Computed values

Ta3NbW2Co2 [Pmm2] (at the lattice parameters of Ta3NbW2Ru2) was studied in hybrid DFT (HSE06), where its net moment equals 0.3 μB/atom.
fcc Co was studied in DFT (LDA), where its net moment equals 1.5 μB/atom. As measured, it has a saturation moment per atom of 1.7 μB (fcc, approximate value).
HoIn2O4Cl [P4/mmm] (at the lattice parameters of HoBi2O4Cl) was studied in DFT (PBEsol), where its net moment equals 0.5 μB/atom.
Within DFT (PBEsol), AuCu3-type NpPd3 is found to have a net moment of 0.0 μB/atom.
Within LDA+U, cubic perovskite PbVO3 (at the lattice parameters of BaVO3) is found to have a net moment of 0.2 μB/atom.
Within N12, NiTe2O6F2 [P-3] (at the lattice parameters of PtTe2O6F2) is found to have a net moment of 0.2 μB/atom.
Within DFT (PBEsol), Co3Ni2AgIn2 [R3m] (at the lattice parameters of Pd3Ni2AgIn2) is found to have a net moment of 0.6 μB/atom.
Co2Pd2Ni3 [Cm] was studied in hybrid DFT (HSE06), where its net moment equals 1.0 μB/atom.
Within HSE03, NbV2S2Se4 [P3m1] (moments aligned ferromagnetically) (remark: doubtful) is found to have a net moment of 0.3 μB/atom.
Within DFT (PBEsol), MnGe2SeTe2 [Immm] (remark: not the ground state) is found to have a net moment of 0.8 μB/atom.
Within mBEEF, TiCo2Sn [P4/mmm] (biaxial ε_∥ = -0.5%, (001) plane) is found to have a net moment of 0.5 μB/atom. Measurements on unstrained TiCo2Sn (Fm-3m) find a saturation moment per atom of 0.49 μB.
Ni12AlAgCu2 [P-1] was studied in HSE12, where its net moment equals 0.7 μB/atom.
Within DFT (r2SCAN), Ba3FeSn2O9 [P-3m1] (-1.6% [11-20] uniaxial strain) is found to have a net moment of 0.3 μB/atom.
Within DFT (LDA), Cu2MoCl6 [R-3] (biaxial ε_∥ = -1.5%, (0001) plane) is found to have a net moment of 0.2 μB/atom.
Within PBEsol+SOC, PdNi5 [P-62m] is found to have a net moment of 0.6 μB/atom.
L10 CoPt [P4/mmm] (-2.25% equibiaxial strain in (001), other strain components zero) was studied in PBEsol+SOC, where its net moment equals 1.0 μB/atom. In experiments on unstrained CoPt (P4/mmm), the net moment is 1.2 μB/atom.
Within DFT (LDA), Cr2CdC [Cm] (120° spiral magnetic order) (remark: doubtful) is found to have a net moment of 0.0 μB/atom.
Within DFT (r2SCAN), Co2NiIr2Al5 [P1] (Cm ordered phase) is found to have a net moment of 0.2 μB/atom.
KV2Br6 [P-31m] (antiferromagnetic order between adjacent (11-20) planes) was studied in DFT (PBEsol), where its net moment equals 0.0 μB/atom.
Within DFT (r2SCAN), MnZnS2 [P3m1] (spins alternating (10-11) planes) is found to have a net moment of 0.0 μB/atom.
Within DFT (r2SCAN), Mg3VO4 [Cmmm] is found to have a net moment of 0.0 μB/atom.
MnFe3PtPd [Pmm2] was studied in TM (remark: doubtful: the cells may be in different spin or electronic states, so their differences needn't come from the stated change), where its net moment equals 2.0 μB/atom.
Within DFT (LDA), MnCoB2 [Pmc21] is found to have a net moment of 0.4 μB/atom. In experiments on Co0.5Mn0.5B (alloy, Pnma), the saturation moment per atom is 0.4245 μB (VSM).
Cu2Sb-type MnAlGe [P4/nmm] (-1% [100] uniaxial strain) was studied in DFT (PBEsol), where its net moment equals 0.6 μB/atom. When unstrained MnAlGe (Cu2Sb type, P4/nmm) is measured, the saturation moment per atom is 0.567 μB (spontaneous moment).